1. LaYO3 [P3m1, No. 156]: MACE-MPA-0+D3(BJ) (machine-learned potential) volume 14.9 Å³/atom
2. LuB6 [Pm-3m]: PBEsol formation energy -0.27 eV/atom
3. RuCoNiGe6 [C2/c, No. 15]: LAK (remark: doubtful: it includes the strain energy of another functional's geometry) energy relative to the Imm2 order 0.171 meV/atom
4. MnVCS [P3m1, No. 156], -1.2% biaxial strain in the (0001) plane: PBE net magnetic moment 0.42 μB/atom
5. Rb [I4_1/amd, No. 141]: SevenNet-l3i5 (machine-learned potential) volume 115.1 Å³/atom; vs experimental value: Rb (Im-3m): volume = 87.10 Å³/atom (5 K, diffraction)
6. RbOH [P2_1/m, No. 11], +0.75% biaxial strain in the (010) plane: PBEsol volume 16.6 Å³/atom
7. TiSSe, sheet: PBE mean distance to the nearest neighbour 2.469 Å, height between the outermost atoms 2.964 Å, lattice constant a 3.476 Å, mean distance from the Ti site to its 6 nearest neighbours 2.498 Å
8. GaB5N5As [P3m1, No. 156]: r2SCAN density of states within about 0.4 eV of the Fermi level 0.277 states/eV per atom